ε-SnCu3 [Cmcm]
functional: DFT-r2SCAN
volume: 14.0 Å3/atom
observed: volume = 14.29 Å³/atom (293 K, diffraction)

Eu3In2P4 [Pnnm]
functional: r2SCANh
magnetic moment per atom: 2.33 μB per atom

Ni3TeO6 [R3]
functional: DFT-PBE
μ_spin(Ni): 1.49 Bohr magnetons
observed: ordered moment = 1.93 μB (for Ni, taken as equal on the three Ni sites, at 1.5 K, by neutron diffraction, on a powder)

Pb2RbCl5 [P21/c]
functional: HSEsol
calculated minimum direct band gap: 4.65 eV
observed: band gap = 4.83 eV (monoclinic)

Bi4Pb7Se13 [C2/m], r2SCAN+rVV10 optimized structure
functional: mTASK
calculated band-gap energy: 1.47 eV
observed: band gap = 0.23 eV (diffuse reflectance)

Sn5Ba [P6/mmm]
functional: revPBE
longitudinal sound velocity: 2.79 km s⁻¹
speed of sound (shear): 1.42 km s⁻¹
TD: 147 K
observed: Debye temperature = 182.5 K (hexagonal, AlB2-derived variant, single crystal, calorimetric, relaxation heat capacity)

Tl6SI4 [P4/mnc]
functional: DFT-PBEsol
formation enthalpy: -0.52 eV per atom
observed: formation enthalpy = -595 kJ/mol, or -0.561 eV per atom (at 298 K, by electromotive force measurements)

EuGe2-type SrGe2
functional: RPBE
volume: 27.0 Å3/atom
observed: volume = 25.11 Å³/atom (diffraction)

AgHf [P4/nmm]
functional: DFT-PBE
length of lattice vector a: 3.445 Å
cell parameter along the c axis: 6.652 Å

zinc-blende CuBr
functional: revPBE+D3
K0: 52 GPa
observed: bulk modulus = 36.6 GPa (powder, high-pressure neutron diffraction)

orthorhombic perovskite GaLaO3
functional: HSEsol
volume: 11.5 Å3/atom
observed: volume = 11.74 Å³/atom (diffraction)

Sn2RbBr5 [I4/mcm]
functional: RPBE
formation enthalpy: -1.04 eV per atom

In2Na2GeS6 [Cc]
functional: vdW-DF-cx
length of lattice vector a: 12.140 Å
lattice parameter b: 7.861 Å
cell parameter along the c axis: 12.285 Å
β angle: 108.77 °
observed: a = 12.165, b = 7.821, c = 12.236 Å (single crystal, 293 K, single-crystal X-ray diffraction, on the paper's own axes)

BaGd2ZnO5 [Pnma]
functional: HSE06+D3
remark: of the electrons alone, at long wavelengths
refractive index (RI): 2.03
optical birefringence: 0.0226

Ag2In2GeSe6 [Cc]
functional: rev-vdW-DF2
length of lattice vector a: 12.816 Å
lattice parameter b: 7.566 Å
cell parameter along the c axis: 12.753 Å
β angle: 109.94 °
observed: a = 12.692, b = 7.492, c = 12.644 Å (on the paper's own axes)

NaCl-type SrTe
functional: vdW-DF3-opt2
calculated band-gap energy: 1.64 eV
observed: smallest direct gap = 3.6 eV (optical spectroscopy)